We ran SevenNet-0 (machine-learned potential) on W<sub>7</sub>Ag [C2/m] and found that its lowest zone-centre optic mode frequency (negative when imaginary) is 54.23 cm⁻¹.
When TiV3Ru4 [Im-3m] is calculated with DFT (PBEsol), the formation energy per atom is -0.34 eV/atom.
We ran DFT-LDA on AlB2-type CaSi2 [P6/mmm] and found that its electronic DOS in a window of about ±0.2 eV centered on the Fermi energy is 0.495 states/eV per atom and its Fermi velocity averaged over the Fermi surface is 6.550 10⁵ m/s.
We ran DFT-LDA on Al<sub>3</sub>P<sub>2</sub>As [P6<sub>3</sub>mc] and found that its average electron effective mass is 0.33 m₀.
We ran r²SCAN+D3(BJ) on Sc2SiGeTe6 [R3] and found that its formation energy per atom is -0.80 eV/atom.
We ran HISS on Sc<sub>3</sub>Tl<sub>2</sub>InTe<sub>6</sub> [C2/m] and found that its average volume per atom is 31.5 Å³/atom.
When AlPbO<sub>3</sub> [P-31m] is calculated with DFT (PBEsol), the B<sub>0</sub> is 79 GPa.
We ran DFT (PBEsol) on Al<sub>3</sub>BP<sub>3</sub>Sb [Pmm2] (in the unit cell of Al<sub>3</sub>BP<sub>3</sub>As) and found that its electronic DOS in a window of about ±0.4 eV centered on the Fermi energy is 0.110 states/eV per atom.
When CsErS<sub>2</sub> [R-3m] (ε<sub>biax</sub> = +2.4% in the (0001) plane, all other strains zero) is calculated with DFT (PBEsol), the mean nearest-neighbor separation is 2.941 Å, the min. Cs–1NN distance is 3.485 Å and the maximum distance from Cs to its first-shell neighbors is 3.485 Å.
We ran r²SCAN+D3(BJ) on CdMgS<sub>2</sub> [Pmn2<sub>1</sub>] and found that its formation energy per atom is -1.28 eV/atom.
We ran DD-r²SCANH on CsCl<sub>3</sub> [R-3m] and found that its calculated band gap is 6.53 eV.
We ran PET-OMat-S (machine-learned potential) on Ag3NbSeTe3 [R3m] and found that its stiffness matrix element C44 is 11.41 GPa, its ν<sub>H</sub> is 0.342, its polycrystalline P-wave velocity is 3.053 km/s, its shear sound speed (polycrystalline) is 1.495 km/s and its Debye temperature Θ<sub>D</sub> from the average sound velocity is 166.2 K.
We ran PET-OMat-S (machine-learned potential) on Ti<sub>4</sub>PdAu [Cmmm] and found that its lowest zone-centre optic mode frequency (negative when imaginary) is 47.27 cm⁻¹.
We ran DFT (r2SCAN) on InGa3Sb3As [Pmm2] and found that its average volume per atom is 28.7 Å³/atom.
When Hf<sub>4</sub>CoAl [I422] is calculated with PET-OMat-S (machine-learned potential), the stiffness matrix element C11 is 126.0 GPa, the stiffness matrix element C12 is 132.9 GPa, the stiffness matrix element C13 is 101.1 GPa, the stiffness matrix element C33 is 126.2 GPa and the stiffness matrix element C44 is 22.33 GPa.
We ran WC on MgSiS3 [R-3] (remark: doubtful: it includes the strain energy of another functional's geometry) and found that its formation energy per atom is -0.91 eV/atom.
When Al5P2AsSb2 [I-4m2] is calculated with DFT (PBEsol), the G<sub>VRH</sub> is 35.92 GPa, the modulus of elasticity (Hill average) is 91.74 GPa, the stiffness matrix element C11 is 125.2 GPa, the stiffness matrix element C12 is 30.14 GPa and the stiffness matrix element C13 is 52.06 GPa.
We ran hybrid DFT (HSE06) on TiAg2 [P6/mmm] (remark: doubtful: it includes the strain energy of another functional's geometry) and found that its formation energy per atom is 0.17 eV/atom.
When MgTi<sub>2</sub>Pt<sub>3</sub> [P4/mmm] is calculated with SOGGA, the formation energy per atom is -0.88 eV/atom.
We ran PET-OMat-S (machine-learned potential) on LaScZn2 [P4/mmm] and found that its B<sub>0</sub> is 55 GPa.
We ran DFT (r2SCAN) on Tl<sub>2</sub>HSeBr [P2<sub>1</sub>/m] (remark: without LO-TO splitting) and found that its highest phonon wavenumber at q = 0 (without LO–TO splitting) is 2342 cm⁻¹.
We ran r²SCAN+D3(BJ) on rocksalt ZnSe and found that its electronic DOS in a window of about ±0.2 eV centered on the Fermi energy is 0.271 states/eV per atom and its Fermi velocity averaged over the Fermi surface is 4.234 10⁵ m/s.
When ThCdNAs [R-3m] is calculated with DFT (PBEsol), the unit-cell parameter a is 4.149 Å, the c-axis length is 32.59 Å, the calculated density is 8.888 g/cm3 and the mean nearest-neighbor separation is 2.446 Å.
We ran PBEsol+SOC on VBiTe [Pmn2<sub>1</sub>] (remark: not the ground state) and found that its net spin moment is 0.74 μB/atom.
When In<sub>2</sub>Al<sub>3</sub>P<sub>5</sub> [I-4m2] is calculated with PBE0, the average volume per atom is 22.4 Å³/atom.
When Sr<sub>3</sub>Mg<sub>2</sub>Cu<sub>2</sub>As<sub>4</sub> [P-3m1] is calculated with DFT (PBEsol) (remark: without LO-TO splitting), the highest phonon wavenumber at q = 0 (without LO–TO splitting) is 289 cm⁻¹.
We ran r²SCAN+D3(BJ) on Bi2S2Se [R-3m] and found that its lowest zone-centre optic mode frequency (negative when imaginary) is 42.41 cm⁻¹.
We ran DFT-LDA on CuAu-ordered CuInS2 [P-4m2] (remark: without LO-TO splitting) and found that its highest phonon wavenumber at q = 0 (without LO–TO splitting) is 315 cm⁻¹. As measured, CuInS2 (I-42d) has a highest zone-centre phonon of 328 cm⁻¹ (infrared spectroscopy).
We ran r²SCAN+D3(BJ) on SiSe<sub>2</sub>F<sub>5</sub> [C2/m] (shear strain of +2.25% between the [100] and [010] directions) and found that its mean nearest-neighbor separation is 1.841 Å, its min. Se–1NN distance is 2.344 Å and its maximum distance from Se to its first-shell neighbors is 2.730 Å.
We ran MACE-MPA-0 (machine-learned potential) on ZrVW<sub>2</sub>N<sub>2</sub> [Amm2] (remark: without LO-TO splitting) and found that its highest phonon wavenumber at q = 0 (without LO–TO splitting) is 487 cm⁻¹.
When HfCuNi<sub>3</sub>Zn [R3m] is calculated with DFT (r2SCAN) (remark: without LO-TO splitting), the highest phonon wavenumber at q = 0 (without LO–TO splitting) is 388 cm⁻¹.
We ran DFT-LDA on NaAg<sub>2</sub>Cl<sub>3</sub> [Immm] and found that its formation energy per atom is -0.92 eV/atom.